Task: estimate the DFT (r2SCAN) result for Ba2CeO6Sn in Fm-3m, #225.
Answer: volume 15.8 Å³/atom

Task: estimate the r²SCAN+rVV10 result for CoRu2Sb in Fm-3m, #225 (+2% equibiaxial strain in (111)).
Answer: volume 14.7 Å³/atom

Q: What does MACE-MPA-0 (machine-learned potential) give for Cu3O4Sr in P4/mmm, #123 (remark: without LO-TO splitting)?
A: The highest zone-center phonon frequency is 535 cm-1.

Q: What does DFT (r2SCAN) give for Cu4In2Al2S6TeSe in P1 (at 0.5 GPa)?
A: The volume is 21.0 Å³/atom.

Q: What does DFT (LDA) give for Cl6Li2Pt in Fm-3m, #225?
A: The mean electron effective mass is 0.46 m_e.

Q: What does DFT (LDA) give for MoPt2Te6 in C2/m, #12?
A: The net magnetic moment is 0.21 μB/atom.

Q: What does rev-vdW-DF2 give for LiLuNiPb in F-43m, #216 (+1.5% biaxial (001) strain at constant perpendicular cell length) (remark: doubtful: the gap is so narrow that the bands may be inverted)?
A: The hole mass (harmonic mean over directions) is 0.214 m_e.

Q: What does SG4 give for MgN2Ti in Pnma, #62?
A: The calculated smallest direct gap is 0.573 eV.

Task: estimate the PBE0 result for SnTe4Y2 in P-1, #2 (P-1-ordered) (remark: doubtful: it includes the strain energy of another functional's geometry).
Answer: energy relative to the C2/m order 4.026 meV/atom

Task: estimate the MACE-MPA-0 (machine-learned potential) result for Cu5In in P-3m1, #164.
Answer: formation energy 0.22 eV/atom

Task: estimate the rev-vdW-DF2 result for MgN5Sn4 in Immm, #71.
Answer: density of states within about 0.2 eV of the Fermi level 0.160 states/eV per atom

Q: What does HSE03+SOC give for Rb2S4SeTe in P1, #1 (+2.4% [001] uniaxial strain, lateral dimensions fixed)?
A: The calculated smallest direct gap is 1.739 eV and the hole mass (harmonic mean over directions) is 1.172 m_e.

Task: estimate the PET-OMat-S (machine-learned potential) result for Zr2RuSi2 in Immm.
Answer: shear modulus (Hill average) 97.94 GPa, Young's modulus (Hill average) 245.5 GPa, Poisson's ratio (Hill average) 0.253, longitudinal speed of sound in a polycrystal 6.654 km/s, transverse speed of sound in a polycrystal 3.825 km/s and elastic Debye temperature 493.3 K

Q: What does DFT (r2SCAN) give for CoFeRh8 in Cmmm, #65?
A: The density of states within about 0.2 eV of the Fermi level is 1.070 states/eV per atom, the spin polarisation near the Fermi level is -7.44 % and the largest spin moment on one atom is 3.243 μB.

Task: estimate the PET-OMat-S (machine-learned potential) result for Ni4Pd3 in I4/mmm.
Answer: lowest optical phonon at the zone centre (negative if imaginary) 79.85 cm⁻¹

Task: estimate the rMS-RPBEl result for CoIn2PbO6 in R3.
Answer: calculated band gap 0.00 eV

Task: estimate the DFT (r2SCAN) result for Cu11Ir in P-62m, #189.
Answer: volume 11.8 Å³/atom

Task: estimate the r²SCAN+rVV10 result for I6MgPb2 in C2/m, #12.
Answer: calculated band gap 2.93 eV

Q: What does SCAN0 give for AlGaIn2S4 in C2, #5 (C2 site ordering, fraction of unlike pairs = 100%)?
A: The calculated band gap is 1.82 eV.

Task: estimate the MACE-MPA-0 (machine-learned potential) result for Au3Co2Ti3 in P-62m, #189.
Answer: lowest optical phonon at the zone centre (negative if imaginary) 72.46 cm⁻¹

Q: What does DFT-PBEsol give for AlCu2GaS4 in I-4, #82 (uniaxial strain ε = -3% along [110])?
A: The calculated band gap is 1.33 eV.

Q: What does MS-PBEl give for C4FeO4 in Ibam, #72 (uniaxial strain ε = -2% along [100])?
A: The hole mass (harmonic mean over directions) is 3.444 m_e.

Task: estimate the r²SCAN+D3(BJ)+SOC result for S2As2O9 in P21/c (at 1.5 GPa).
Answer: volume 12.9 Å³/atom
When S2As2O9 (P21/c) at ambient pressure is measured, the volume is 14.13 Å³/atom (diffraction).

Task: estimate the hybrid DFT (HSE06) result for AlCo3Sc2 in R-3m, #166 (remark: doubtful: it relaxed to a cell whose proportions differ from the given one's by over 8%).
Answer: bulk modulus 142 GPa

Task: estimate the MGGAC result for GeNi3Si2Ti3 in P-6, #174 (lattice parameters set to Ti3Pd3Si2Ge values).
Answer: calculated band gap 0.00 eV

Q: What does r²SCAN+D3(BJ) give for C4H4N8O2 in P21/c, #14 (uniaxial strain ε = +1.2% along [001])?
A: The volume is 9.8 Å³/atom.
When unstrained C4H4N8O2 (P21/c) is measured, the volume is 10.03 Å³/atom (153 K, diffraction).

Task: estimate the DFT (r2SCAN) result for AgFeO8Ti3 in Cm, #8.
Answer: net magnetic moment 0.00 μB/atom

Q: What does r²SCAN+D3(BJ) give for C12H12S4 in P21/c (at 0.5 GPa) (remark: without LO-TO splitting)?
A: The highest zone-center phonon frequency is 3119 cm-1.

Q: What does DFT-PBEsol give for AuNi8PtV2 in P-4m2, #115?
A: The formation energy is -0.14 eV/atom.

Q: What does r²SCAN50 give for GaHgSbSe in R3m, #160 (lattice parameters set to HgGaSbTe values)?
A: The calculated band gap is 1.97 eV.

Q: What does EAM (force field) give for Cu6NiPt in P4/mmm, #123?
A: The volume is 11.6 Å³/atom.

Task: estimate the hybrid DFT (HSE06) result for ReGe in P213 (on the lattice of MnGe).
Answer: calculated band gap 0.00 eV